DFT results

Compound; Symmetry; Case; Theory; Result; measured
rhombohedral AsF₃O₄Sn₃; R3; -; r2SCAN+rVV10; computed lowest direct bandgap 3.864 eV; -
orthorhombic AsNO; I2₁2₁2₁; -; revM11; computed lowest direct bandgap 10.19 eV; -
SiSe2; Ibam; -; GW (G₀W₀@HSE06); computed lowest direct bandgap 4.157 eV; -
monoclinic ordered CdS₀.₇₅Te₀.₂₅; Cm; uniaxial [100] strain of -1.5%; DFT-HSE06; "computed lowest direct bandgap 1.343 eV; strain energy per atom 0.926 meV atom⁻¹; uniaxial normal stress (compression negative) -0.706 GPa"; -
Al4SbAsBi2; I-4; -; DFT-HSE06; "computed lowest direct bandgap 1.124 eV; harmonic average of the effective mass of holes over crystal directions 0.172 m₀"; -
KNCO; R3m; -; DFT-r2SCAN; computed lowest direct bandgap 5.117 eV; -
monoclinic magnesium tungsten sulfide MgWS₄; P2/c; ε_biax = -1.5% in the (100) plane; DFT-HSE06; "computed lowest direct bandgap 0.528 eV; strain energy per atom 3.380 meV atom⁻¹; ⟨σ∥⟩ (tension positive) -1.786 GPa"; -
trigonal magnesium mercury zinc sulfide Mg₃Hg₂ZnS₆; P3m1; with the lattice vectors of Cd₃Hg₂ZnS₆; HISS+SOC; computed lowest direct bandgap 1.948 eV; -
rhombohedral strontium lead tin oxide SrPbSn₂O₆; R3; uniaxial [0001] strain of +1.6%; DFT-r2SCAN; computed lowest direct bandgap 3.247 eV; -
tetragonal ordered Ga₀.₇₅Al₀.₂₅P; P4̄m2; ε_biax = +0.75% in the (001) plane; LDA+SOC; computed lowest direct bandgap 1.408 eV; -
Rb2NaLiSe2; P-4m2; -; GW (G₀W₀@HSE06); computed lowest direct bandgap 4.279 eV; -
rock-salt GaN; -; uniaxial [001] strain of +1%; DFT-r2SCAN; computed lowest direct bandgap 3.211 eV; unstrained GaN (wurtzite, P63mc): band gap = 3.44 eV (300 K)
monoclinic lithium platinum oxide Li₂PtO₃; C2/m; ε = +2.25% along [100], all other strain components zero; DFT-HSE06; computed lowest direct bandgap 3.773 eV; unstrained Li2PtO3 (C2/m): band gap = 2.3 eV (UV-visible reflectance)
tetragonal barium strontium bismuth fluoride BaSrBiF; P4/nmm; -; r2SCAN+D3(BJ); computed lowest direct bandgap 1.099 eV; -
TlNbOBr4; C2; -; rVV10; computed lowest direct bandgap 1.289 eV; -
CaGeAs2O8; C2/m; -; GW (G₀W₀@HSE06); computed lowest direct bandgap 6.372 eV; -
orthorhombic OS₃Zn₄; Pmn2₁; -; DFT-PBEsol; computed lowest direct bandgap 1.576 eV; -
bct Si; I4/mmm; at 6 gigapascals; r2SCAN0; computed lowest direct bandgap 1.571 eV; Si (phase not stated) at ambient pressure: smallest direct gap = 3.4 eV (4 K)
monoclinic ordered Mg₀.₅Cd₀.₅O; C2/c; -; DFT-PBEsol; computed lowest direct bandgap 1.224 eV; -
orthorhombic titanium sulfide TiS₂; Pca2₁; with the lattice vectors of HfS₂; DFT-r2SCAN; computed lowest direct bandgap 0.787 eV; -
tetragonal ordered Ba₀.₅Ca₀.₅InAlTe₄; P422; ε_biax = -3% in the (001) plane; DD-PBE0+SOC; computed lowest direct bandgap 1.343 eV; -
trigonal scandium gallium oxide Sc₃GaO₆; P3̄m1; with the lattice vectors of Sc₃InO₆; evGW@r2SCAN; computed lowest direct bandgap 4.325 eV; -
In2Al5As4P3; R3m; -1% biaxial strain in the (0001) plane; DFT-HSE06; computed lowest direct bandgap 1.950 eV; -
cubic ordered Sn₀.₆₂₅Si₀.₃₇₅; P4̄3m; -; evGW@r2SCAN; computed lowest direct bandgap 0.362 eV; -
Mg2PbGeP4; I-4; on the lattice of Mg2PbGeAs4; DFT-HSE06; computed lowest direct bandgap 1.186 eV; -
Al3BP3Sb; Amm2; -; DFT-HSE06; "computed lowest direct bandgap 1.556 eV; harmonic average of the effective mass of holes over crystal directions 0.285 m₀; Voigt–Reuss–Hill shear modulus 56.60 GPa; Hill-averaged Young's modulus 140.6 GPa; polycrystalline Poisson's ratio ν (Hill average) 0.242; estimated Vickers hardness (empirical correlation) 8.546 GPa"; -
orthorhombic FSY; Pnma; ε_biax = -2% in the (001) plane; DFT-HSE06; computed lowest direct bandgap 4.556 eV; -
tetragonal ordered Ba₀.₇₅Ca₀.₂₅Se; P4/mmm; -; DFT-PBEsol; computed lowest direct bandgap 1.749 eV; -
rhombohedral rubidium lithium yttrium chloride RbLi₂YCl₆; R3̄; strained +5.4% in shear between [0001] and [11̄00]; DFT-r2SCAN; computed lowest direct bandgap 5.930 eV; -
A-La₂O₃; -; ε_biax = +0.8% in the (101̄0) plane; rVV10; computed lowest direct bandgap 3.838 eV; La2O3 (C-form, Ia-3): optical gap = 5.6 eV (film, onset of strong absorption, UV absorption edge)
hexagonal scandium nitride ScN; P6₃/mmc; with the lattice vectors of YN; DFT-PBEsol; computed lowest direct bandgap 1.256 eV; unstrained ScN (rock-salt, Fm-3m): smallest direct gap = 2.1 eV
cubic titanium ruthenium telluride TiRuTe; F4̄3m; -; evGW0@r2SCAN; computed lowest direct bandgap 1.329 eV; -